Task: estimate the GW (G0W0 from PBE) result for calcium difluoride (CaF2) in P4_2/mnm (pressure: 2.5 GPa).
Answer: computed band gap 10.67 eV
In experiments on CaF2 (fluorite, Fm-3m) at ambient pressure, the band gap is 12.0 eV.

Q: What does r2SCAN meta-GGA give for gamma-Si3N4 in Fd-3m (+1.5% biaxial strain in the (001) plane)?
A: The volume is 8.4 Å³/atom.
Experiment gives unstrained Si3N4 (P63/m) a volume of 10.39 Å³/atom (200 K, diffraction).

Q: What does DFT (PBEsol) give for YRe2SiC in Cmcm (uniaxial strain ε = +0.5% along [001])?
A: The volume is 15.3 Å³/atom.

Q: What does r2SCAN+rVV10 give for SbGaSe2Te in R3m?
A: The computed band gap is 0.18 eV.

Q: What does DFT (PBEsol) give for SnSi2O6 in C2 (ε = +2% along [001], all other strain components zero)?
A: The energy relative to the unstrained cell is 0.912 meV/atom and the uniaxial stress, positive in tension is 1.435 GPa.

Task: estimate the r2SCAN meta-GGA result for Au2In6Sn in P-3m1 (P-3m1-ordered, unlike-pair fraction 17%).
Answer: energy relative to the P-3m1 order with 33% unlike pairs -4.209 meV/atom

Task: estimate the r2SCAN meta-GGA result for MoCo in R-3m (+1.5% biaxial strain parallel to (0001)).
Answer: density of states within about 0.4 eV of the Fermi level 0.874 states/eV per atom and largest spin moment on one atom 1.732 μB

Q: What does DFT (PBE) give for GeSiCSn in Pmm2?
A: The formation energy is 0.49 eV/atom.

Q: What does PET-OMat-S (machine-learned potential) give for Co2GeSi in Pmma?
A: The volume is 12.2 Å³/atom.

Task: estimate the PET-MAD-S 1.6 (machine-learned potential) result for Hf2Au in I4/mmm (-1.5% biaxial strain in the (001) plane) (remark: without LO-TO splitting).
Answer: highest zone-center phonon 157 cm-1

Q: What does DFT-LDA give for Sr3SiS in P3m1 (remark: doubtful: it includes the strain energy of another functional's geometry)?
A: The formation energy is -0.80 eV/atom.

Q: What does WC give for T′-La2PdO4 (remark: doubtful)?
A: The density of states within about 0.2 eV of the Fermi level is 0.355 states/eV per atom.